DFT results

- hexagonal Nb5N6 (No. 193), Ag at infinite dilution: r²SCAN Ag solution enthalpy 2.49 eV, heat of solution of silver at its solubility limit 2.49 eV, lattice volume change per dissolved silver atom 3.9 Å3
- tetragonal Ni4MgAs2 (No. 136): r²SCAN net spin moment 0.00 Bohr magnetons per atom
- monoclinic In5Rh2Sc4 (No. 10): r²SCAN G-modulus 40 GPa, Young's modulus 102 GPa
- monoclinic CdSbO2F (No. 11): r²SCAN+rVV10 formation energy -1.75 eV/atom
- tetragonal Sn2In5Pt2Gd (No. 119): r²SCAN formation energy -0.54 eV/atom
- triclinic CuGe12Si16P3 (No. 1), native Cu interstitial (Cu_i): r²SCAN (remark: with the framework broken) binding energy (BE) of one additional Cu atom -0.94 eV
- orthorhombic Y2CN3Br (No. 65): r²SCAN+rVV10 formation energy -1.54 eV/atom
- hexagonal cadmium sulphide: r²SCAN+rVV10 formation energy -0.79 eV/atom [observed: formation enthalpy = -34.5 kcal/mol (α, wurtzite, 298 K)]
- tetragonal GaBe2CuS4 (No. 121): QSGW with the vertex QP energy gap at the vertex-corrected QSGW level 3.92 eV, vertex-corrected QSGW direct band gap 4.07 eV
- hexagonal GaCdSm(21-31) surface (No. 189): r²SCAN surface formation energy 1.22 J/m²
- SiSe (Cmc21): r²SCAN+rVV10 cell volume per atom 24.4 Å^3/atom
- rhombohedral Hf3N (No. 167), Zr at infinite dilution: r²SCAN Zr solution enthalpy -0.04 eV, heat of solution of zirconium at its solubility limit 0.07 eV, lattice volume change per dissolved zirconium atom 1.2 Å3
- Y12Bi3VO28 (C2/m), no spin: r²SCANh formation energy -3.11 eV/atom
- tetragonal CuCaF4 (No. 140): r²SCAN+U+rVV10 G-modulus 39 GPa, Young's modulus 102 GPa
- tetragonal BeAg2SiS4 (No. 82): r²SCAN+rVV10 elongation of the Wulff polyhedron 1.08, equilibrium morphology flatness 1, percentage of total facet area from the dominant form in the equilibrium morphology 57 %, area-weighted mean surface energy from the Wulff construction 0.67 J/m², formation energy of a 5-nanometer particle -0.560 eV/atom, Wadell sphericity of the Wulff polyhedron 0.94
- inverse perovskite Ba3SiO: HSE06 calculated electronic band gap 0.60 eV [observed: band gap = 0.62 eV (orthorhombic inverse perovskite, ceramic, 300 K, diffuse reflectance)]
- Zr6NiGa2 (P-62m): r²SCAN+rVV10 G-modulus 57 GPa, Young's modulus 146 GPa
- trigonal Ge2As2Te5 (No. 164): HSE06+D3 calculated electronic band gap 0.21 eV
- beta-CdP2 (P43212), Mg on P's site: r²SCAN, against HSE06's band edges EC − ED 1.17 eV, acceptor level position above Ev 1.31 eV, ionization energy of the deepest defect level, measured from the nearer band edge 0.97 eV, photon energy ħω_max at the maximum of the defect emission band 0.94 eV, defect capture barrier Eb (classical) 0.96 eV
- monoclinic AlCuSeS (No. 9): derived from HSE06, and from the study of doping limits (r²SCAN, against HSE06's band edges) width of the Fermi-level window between the doping limits 1.59 eV
- tetragonal TiSc4N5 (No. 139): r²SCAN+rVV10 (remark: 100% if the elements aren't told apart) percentage of total facet area from the dominant form in the equilibrium morphology 67 %
- Ca2ScSbO6 (P21/c): r²SCAN calculated electronic band gap 4.56 eV
- orthorhombic CuTi3O (No. 63): r²SCAN+rVV10 net spin moment 0.00 Bohr magnetons per atom
- tetragonal ordered W0.625Mo0.375 (No. 123): r²SCAN net spin moment 0.00 Bohr magnetons per atom